ZnAsO2Br (P1, no. 1) by HSE06+D3 -> theoretical band gap 4.2 eV
FeOI (Pmmn, no. 59) by r²SCAN+rVV10 -> net magnetic moment 0.0 μB per atom
Cr5O12 (R32) by r²SCAN+U -> largest atomic moment 2.27 μB, magnetisation 0.00 T, lead of parallel spins over the best other order -27 meV per magnetic atom
CuSc2S3Cl (R-3m, no. 166) by DFT-HSE06 -> theoretical least direct gap 1.56 eV
Lu2TaN3I2 (R3m) by r²SCAN+rVV10 -> net magnetic moment 0.0 μB per atom
Cu3Ru4O12 (Im-3, no. 204) by DFT-r2SCAN -> largest atomic moment 1.13 μB, magnetisation 0.41 T, size of the spin polarisation at Fermi level 97 %, lead of parallel spins over the best other order 39.4 meV per magnetic atom
CaAlAsS (P3m1, no. 156) by DFT-r2SCAN -> density 3.09 g/cm³, energy above competing phases 124 meV/atom, cohesive energy 4.29 eV/atom
BeAl2SeS3 (Pnma, no. 62) by r²SCANh -> net magnetic moment 0.0 μB per atom
LaTe3 (lanthanum tritelluride) (Cmcm, no. 63) by r²SCAN+rVV10 -> bulk modulus 42 GPa
(SeCl3)(SO3Cl) (P-3) by r²SCAN+D4 -> net magnetic moment 0.0 μB per atom
CdMnBr4 (R-3m, no. 166) by PBEsol+DMFT at 600 K -> magnetic ions' share of the states at the poorer edge of that gap 0.0 %
BaTe2 (barium ditelluride) (I4/mcm, no. 140) by DFT-r2SCAN -> electronic permittivity by r2SCAN 7.52
PbThO3 (P4/nmm, no. 129) by r²SCANh -> volume 17 Å³ per atom
CrFe2SnGe2 (Amm2) by DFT-r2SCAN -> theoretical band gap 0.0 eV
Tl2Hg3Se4 (C2/c, no. 15), compare: mixture by DFT-PBE -> band gap in PBE 1.26 eV [lab value: optical gap 1.57 eV (at an unstated temperature)]
CsGa3As2Se2 (I-4m2, no. 119) by DFT-HSE06 -> theoretical band gap 1.6 eV
B2 NiGa (Pm-3m, no. 221) by the RPA on formation and cohesion (on PBEsol's orbitals) -> formation energy by the RPA -0.38 eV per atom [lab value: formation enthalpy -91 kJ/mol (B2)]
Sr3MoO6 (P-31c, no. 163) by DFT-r2SCAN -> volume 16 Å³ per atom
Mg2HgZnPo4 (Pmn2_1, no. 31) by DFT-HSE06 -> theoretical band gap 0.7 eV
SnP2S6 (R3, no. 146) by DFT-HSE06 -> theoretical least direct gap 2.40 eV
GdPdSn (Pnma, no. 62) by DFT-r2SCAN -> density 9.42 g/cm³, energy above competing phases -75 meV/atom, cohesive energy 4.73 eV/atom, states at Fermi level 0.50 per eV per atom
IrO2F2 (P2_1/c, no. 14) by DFT-r2SCAN -> volume 12 Å³ per atom
Y2O2Se (I4/mmm) by r²SCANh -> formation energy -3.4 eV per atom
LiYSiO4 (Cc), ion: Li, by: vacancy, directions: 1 by a learned potential (on structures that it relaxed and DFT didn't) -> migration barrier for Li by vacancies along the easiest path, by a learned potential 1.39 eV